- CaCN<sub>2</sub> [R-3m]: GLLB-SC calculated E<sub>gap</sub> 6.67 eV
- B<sub>2</sub>NP [P-4m2]: B3LYP calculated E<sub>gap</sub> 2.25 eV
- AlAs, -0.5% uniaxial deformation along [111]: DFT-PBE calculated E<sub>gap</sub> 1.59 eV; vs measured: unstrained AlAs (F-43m): band gap 2.16 eV
- δ-AuSn [P63/mmc], -1.6% biaxial strain in the (11-20) plane: DFT-PBE calculated E<sub>gap</sub> 0.00 eV; vs measured: unstrained AuSn (B8_1, P63/mmc): band gap 0 eV (a metal, no gap)
- antifluorite Na<sub>2</sub>S: DFT-HSE06 calculated E<sub>gap</sub> 3.55 eV
- GaN, (0001) biaxial strain, ε = -2%: DFT-PBEsol calculated E<sub>gap</sub> 1.95 eV; vs measured: unstrained GaN (wurtzite, P63mc): band gap 3.51 eV (2 K)
- SrGaSiH [P3m1]: DFT-r2SCAN calculated E<sub>gap</sub> 0.57 eV
- cubic double perovskite Ba<sub>2</sub>MgWO<sub>6</sub>: DFT-PBEsol calculated E<sub>gap</sub> 2.87 eV
- YZn [Pm-3m], constrained to the YCd lattice: DFT (LDA) calculated E<sub>gap</sub> 0.00 eV; vs measured: unstrained YZn (Pm-3m): band gap 0 eV (a metal, no gap)
- NaCl-type BaS: GW (G0W0 from LDA) calculated E<sub>gap</sub> 3.55 eV; vs measured: band gap 3.78 eV (rock salt, indirect)
- AlB2-type HfB<sub>2</sub> [P6/mmm], [1-100]–[11-20] shear strain: +4.5%: DFT (LDA) calculated E<sub>gap</sub> 0.00 eV; vs measured: unstrained HfB2 (P6/mmm): band gap 0 eV (a metal, no gap)
- LuHf<sub>2</sub>B<sub>6</sub> [R-3m]: DFT-PBE calculated E<sub>gap</sub> 0.00 eV